Simulation summary

- tetragonal Cd2SnGeN4 (I-42m): HSE06 hybrid DFT calculated VBM–CBM gap 0.79 eV
- SeO2 (I4/m): DD-r2SCANH with r2SCAN's spin-orbit coupling calculated VBM–CBM gap 8.58 eV
- orthorhombic Sc23CmTe12S24 (Pmm2): HSE06 hybrid DFT calculated VBM–CBM gap 1.50 eV
- orthorhombic Cu2SiSeS2 (Cmc2_1): HSE06+D3 calculated VBM–CBM gap 2.32 eV
- Mg3VS4 (R-3m): HSE06 hybrid DFT calculated VBM–CBM gap 2.58 eV
- trigonal KYNb3Cl13 (P3): r2SCAN+rVV10 calculated VBM–CBM gap 1.08 eV
- In3GaN4 (I-42m): HSE06 hybrid DFT calculated VBM–CBM gap 0.93 eV
- KBa6TaSi6F42 (R-3): HSE06 hybrid DFT calculated VBM–CBM gap 6.96 eV
- orthorhombic CsPd2Sn (Pmmn): r2SCAN meta-GGA calculated VBM–CBM gap 0.00 eV
- Ta2O5 (I-4m2): HSE06 hybrid DFT calculated VBM–CBM gap 0.92 eV; vs observed: Ta2O5 (Amm2): band gap 4.0 eV (powder, diffuse reflectance)
- rhombohedral Ta2ReN (R-3m): r2SCAN meta-GGA calculated VBM–CBM gap 0.00 eV
- monoclinic CaMg2F6 (C2/m): r2SCAN0 calculated VBM–CBM gap 10.69 eV
- AgF2 (Fmm2): HSE06+D3 calculated VBM–CBM gap 2.68 eV; vs observed: AgF2 (alpha-AgF2, Pbca): band gap 2.2 eV (ceramic, spectroscopic ellipsometry)
- LaBiAl2O6 (R3): HSE06 hybrid DFT calculated VBM–CBM gap 4.69 eV
- tetradymite-type Sb2Te2Se (R-3m): HSE06 hybrid DFT calculated VBM–CBM gap 0.21 eV; vs observed: band gap 0.34 eV (296 K, optical transmission)
- tetragonal Al2Zr2S2F7 (I4/mmm): r2SCAN meta-GGA calculated VBM–CBM gap 0.00 eV